DFT results

We ran DFT-HSE06 on open-framework Si (Si24) (Cmcm) (+0.8% uniaxial strain along [010]) and found that its lattice constant a is 3.824 Å, its lattice constant b is 10.78 Å, its lattice constant c is 12.66 Å, its density is 2.145 g/cm³, its mean distance to the nearest neighbour is 2.349 Å and its shortest distance from Si to its first shell of neighbours is 2.347 Å. As measured, Si (Cmcm) has a = 3.815, b = 10.684, c = 12.628 Å (single crystal, 100 K, single-crystal X-ray diffraction, on the paper's own axes). As measured, unstrained Si (Si24, Cmcm) has a density of 2.163 g/cm³.

When HfCuSi₂ (P4/nmm) (-1.2% equibiaxial strain in (001)) is calculated with DFT-PBEsol, the density of states within about 0.2 eV of the Fermi level is 0.385 states/eV per atom, the energy relative to the unstrained cell is 3.264 meV/atom and the mean in-plane stress, positive in tension is -3.166 GPa.

We ran DFT-r2SCAN on Ti4Bi2Sb5As (Amm2) (-2.4% biaxial strain in the (010) plane) and found that its volume is 21 Å³/atom.

When CsNaPtH2 (R3m) is calculated with WC (remark: doubtful), the hole mass (harmonic mean over directions) is 7.518 m_e.

When Pb₃ZnS₄ (P4/mmm) is calculated with DFT-PBEsol, the shear modulus (Hill average) is 26.02 GPa, the Young's modulus (Hill average) is 67.41 GPa, the elastic constant C11 is 95.12 GPa, the elastic constant C12 is 55.87 GPa, the elastic constant C13 is 17.93 GPa and the elastic constant C33 is 121.1 GPa.

We ran DFT-PBEsol on Cs₂SiCl₅Br (I4mm) and found that its volume is 30 Å³/atom.

We ran G0W0+BSE on ideal β-cristobalite GeO₂ (Fd-3m) and found that its binding energy of the lowest direct exciton is 1.103 eV and its refractive index at 589 nm with excitons is 1.518. In the lab, GeO2 (amorphous) shows a refractive index of 1.607 (at 589 nm).

When SrScZn₂Ga₂ (P-3m1) is calculated with PET-OMat-S (machine-learned potential), the volume is 21 Å³/atom.

We ran DFT-HSE06 on Ta2NbAsB2 (Amm2) and found that its volume is 14 Å³/atom.

When Al₄NAs₂P (P3m1) is calculated with DFT-r2SCAN, the calculated band gap is 0.3 eV.

We ran SG4 on AgNaSn₂Cl₆ (R3) (remark: doubtful) and found that its mean electronic relative permittivity is 3.552, its long-wavelength refractive index (mean over directions) is 1.885 and its birefringence (extraordinary less ordinary index) is -0.043.

We ran PET-MAD-S 1.6 (machine-learned potential) on IrAgIn2 (Pmmm) (remark: doubtful: it relaxed to a cell whose proportions differ from the given one's by over 8%) and found that its volume is 18 Å³/atom.